DFT results

GGA-PBEsol gives Sc3RuCu2 [P4/mmm] an energy of formation of -0.40 eV per atom.
DD-RSH-CAM+SOC predicts that NaLi2BiI6 [R3] has a calculated band gap of 2.93 eV.
r²SCAN gives monoclinic Ta5Pt [#12] (+0.75% biaxial strain in the (100) plane) (remark: without LO-TO splitting) a top optical phonon of 186 cm⁻¹.
r²SCAN+D3(BJ) gives HgGaAlTe2Se2 [C2] (remark: doubtful) a mean electron mass of 0.22 electron masses.
PBEsol+D3(BJ) predicts that monoclinic Li2HgGeS2Te2 [#5] has an energy of formation of -0.60 eV per atom.
r²SCAN predicts that rhombohedral RbYIn2Br6 [#146] (on the lattice of RbYIn2Cl6) (remark: without LO-TO splitting) has a top optical phonon of 197 cm⁻¹.
rev-vdW-DF2 predicts that orthorhombic S [#20] has a volume of 24.0 Å³ per atom. As measured, S (Fddd) has a volume of 25.76 Å³/atom (298 K, diffraction).
SevenNet-0 (machine-learned potential) gives orthorhombic Ti3V3MoW2Co3 [#44] a shear modulus (Hill average) of 33.42 GPa, a Young's modulus (Hill average) of 95.21 GPa, a highest zone-centre vibration of the computed cell of 264.7 cm⁻¹, an energy of mixing from TiVMoCo and TiVWCo in the F-43m structure of -3.029 meV/atom, a Poisson's ratio (Hill average) of 0.424 and a longitudinal speed of sound in a polycrystal of 5.227 km/s.
GGA-PBEsol predicts that trigonal InGaBP3 [#156] (-3% uniaxial strain along [0001]) has a lattice constant a of 3.757 Å, a lattice constant c of 9.088 Å, a density of 4.310 g/cm³, a mean distance to the nearest neighbour of 2.183 Å, a shortest distance from B to its first shell of neighbours of 1.916 Å and a longest distance from B to its first shell of neighbours of 1.916 Å.
LDA gives Ca4RuN4 [P-1] (remark: doubtful: it includes the strain energy of another functional's geometry) an energy of formation of -0.96 eV per atom.
r²SCAN predicts that monoclinic W6Al2GaC3 [#8] has a density of states within about 0.4 eV of the Fermi level of 0.577 states/eV per atom, a highest zone-centre vibration of the computed cell of 712.6 cm⁻¹ and an energy of mixing from W2GaC and W2AlC in the R3m structure of 3.031 meV/atom.
LDA predicts that orthorhombic W2NbCN2 [#44] has a density of states within about 0.4 eV of the Fermi level of 0.357 states/eV per atom.
GGA-PBEsol predicts that orthorhombic ordered Cd0.5Hg0.5S0.25Se0.25Te0.5 [#38] has a shear modulus (Hill average) of 13.44 GPa, a Young's modulus (Hill average) of 36.83 GPa, a highest zone-centre vibration of the computed cell of 227.1 cm⁻¹, an energy of mixing from Hg4SSeTe2 and Cd4SSeTe2 in the Amm2 structure of 3.998 meV/atom, a Poisson's ratio (Hill average) of 0.370 and a longitudinal speed of sound in a polycrystal of 3.105 km/s.
GGA-PBEsol gives PdV2O6 [C2/m] a hole mass (harmonic mean over directions) of 1.684 m_e, a shear modulus (Hill average) of 16.00 GPa, a Young's modulus (Hill average) of 43.59 GPa, a Poisson's ratio (Hill average) of 0.362 and a longitudinal speed of sound in a polycrystal of 4.425 km/s.
r²SCAN+rVV10 gives monoclinic ordered Rb0.5Na0.5IO3 [#6] a mean electron mass of 0.48 electron masses.
r²SCAN gives triclinic ordered AgBSe1.5S0.5 [#1] a mean electronic relative permittivity of 6.322 and a long-wavelength refractive index (mean over directions) of 2.514.
PBEsol+D3(BJ) gives rhombohedral Cu8SF6 [#148] (remark: doubtful: the gap is so narrow that the bands may be crossed or inverted) a calculated smallest direct gap of 0.262 eV.
AM05 gives monoclinic Si2Se3O [#5] a volume of 23.9 Å³ per atom.
HSE predicts that trigonal Ta6CN2 [#162] has a lowest optical phonon at the zone centre (negative if imaginary) of 126.1 cm⁻¹.
optB88-vdW predicts that monoclinic LuScGe2O7 [#5] has a mean electron mass of 0.45 electron masses.
r²SCAN+rVV10 predicts that orthorhombic BaO4Br2 [#68] (remark: doubtful: it includes the strain energy of another functional's geometry) has an energy of formation of -1.00 eV per atom.
SOGGA11 gives tetragonal W2SnP [#99] a volume of 17.1 Å³ per atom.
optB88-vdW predicts that monoclinic Ag2Te2Se [#12] has a density of states within about 0.2 eV of the Fermi level of 0.609 states/eV per atom, a shear modulus (Hill average) of 6.81 GPa, a Young's modulus (Hill average) of 19.56 GPa, a Poisson's ratio (Hill average) of 0.436, a longitudinal speed of sound in a polycrystal of 3.008 km/s and a transverse speed of sound in a polycrystal of 1.016 km/s.
r²SCAN gives orthorhombic MoV3C4 [#25] a density of 5.274 g/cm³, a mean distance to the nearest neighbour of 1.956 Å, a lattice constant a of 3.209 Å, a lattice constant b of 6.414 Å, a lattice constant c of 4.540 Å and a mean distance from the Mo site to its 4 nearest neighbours of 2.002 Å.
GGA-PBEsol gives Cr4IrRh3 [I4/mmm] (remark: doubtful: the cell and its end members may not have kept one structure) an energy of mixing from CrRh and CrIr in the P4/mmm structure of -3.979 meV/atom.
GGA-PBEsol gives tetragonal Ir3PtGe4 [#123] (remark: without LO-TO splitting) a top optical phonon of 244 cm⁻¹.
GGA-PBEsol predicts that trigonal BeMg3SeTe3 [#156] has a volume of 28.5 Å³ per atom.
r²SCAN predicts that cubic Sc2IrCu [#225] has a lattice constant a of 6.443 Å, a density of 8.583 g/cm³ and a mean distance to the nearest neighbour of 2.790 Å.
r²SCAN gives tetragonal ZrWCoSi2 [#119] (+3% biaxial strain in the (110) plane, other dimensions held) a net moment of 0.48 μB per atom.
r²SCAN predicts that cubic YRu [#221] has a volume of 19.5 Å³ per atom.
HSE03 gives cubic MgSc2In [#225] a calculated band gap of 0.00 eV.
HSE06+D3(BJ) predicts that 2H-TaSe2 (+2.25% shear strain between [1-100] and [0001]) (remark: without LO-TO splitting) has a top optical phonon of 285 cm⁻¹.